First-principles data

anatase-type SnO2 in I41/amd by HSEsol -> calculated smallest direct gap 3.574 eV; vs experiment: SnO2 (tetragonal, P42/mnm): band gap = 3.6 eV
Nb2O5 in I4/mmm by PBE0@PBE -> calculated smallest direct gap 3.572 eV; vs experiment: Nb2O5 (orthorhombic, Pbam): band gap = 3.5 eV
cubic AlLaO3 in Pm-3m, biaxially strained by +2% in the (001) plane by HSE -> calculated smallest direct gap 4.717 eV; vs experiment: unstrained AlLaO3 (R-3c): band gap = 5.6 eV (single crystal, optical measurement)
Hg2Cd3S2Se3 in R3m by HSEsol -> calculated smallest direct gap 0.627 eV
MoWS3Se in P3m1, biaxially strained by -2% in the (0001) plane by HSE06@PBE -> calculated smallest direct gap 1.961 eV
defect chalcopyrite Ga2HgSe4 in I-4, -0.75% strain applied along the [001] axis by GGA-PBE -> calculated smallest direct gap 1.063 eV; vs experiment: unstrained Ga2HgSe4 (thiogallate, I-4): smallest direct gap = 1.95 eV (300 K, optical)
Ge2SSe in Pmn21, +2.4% [100]/[001] shear strain by HSE06@PBE -> calculated smallest direct gap 1.701 eV; vs experiment: unstrained Ge2SSe (alloy, Pnma): smallest direct gap = 1.38 eV (polarised absorption and photoreflectance)
LiBr in P63/mmc by PBE+SOC -> calculated smallest direct gap 4.774 eV; vs experiment: LiBr (Fm-3m): band gap = 7.6 eV